Simulation summary

r2SCAN+rVV10 run on orthorhombic LaDyIn₂O₆ in Pmn2₁ finished: static permittivity = 20.7
r2SCAN0 run on orthorhombic pentasodium aluminate (Na₅AlO₄) in Pbca finished: static permittivity = 7.7
r²SCAN run on cubic In₃GaO₆ in Ia-3 finished: static permittivity = 11.3
r2SCAN0 run on orthorhombic calcium scandate (CaSc₂O₄) in Pnma finished: static permittivity = 17.6
r2SCAN0 run on monoclinic LaYO₂(O₂) in Cm finished: static permittivity = 13.2
HSEsol run on tetragonal Na₂CdSnS₄ in I-4 finished: static permittivity = 7.0
HSE run on monoclinic KLa₂NbO₆ in C2/m finished: static permittivity = 14.6
r2SCAN+rVV10 run on hexagonal ScGaO₃ in P6₃cm finished: static permittivity = 14.4
B3LYP run on CuAlTe2 in I-42d finished: static permittivity = 9.6
r2SCAN0 run on monoclinic Sr(IO₃)₂·H₂O in P2₁/c finished: static permittivity = 7.5
r²SCAN run on Ruddlesden–Popper Sr3Ti2O7 in I4/mmm finished: static permittivity = 131.0; vs experimental value: static permittivity 57.9 (Ruddlesden-Popper n=2, ceramic, 300 K, dielectric measurement)
r²SCAN run on rhombohedral Li₂ZrTeO₆ in R3 finished: static permittivity = 19.7
r2SCANh run on brownmillerite Sr₂In₂O₅ in Ima2 finished: static permittivity = 12.6
r2SCANh run on LuInO3 in Ibca finished: static permittivity = 11.2
r2SCAN+rVV10 run on monoclinic Hg₄CdAs₂I₄ in P2₁ finished: static permittivity = 14.4
r²SCAN run on rhombohedral Ba₂Zr₇O₁₆ in R-3 finished: static permittivity = 22.2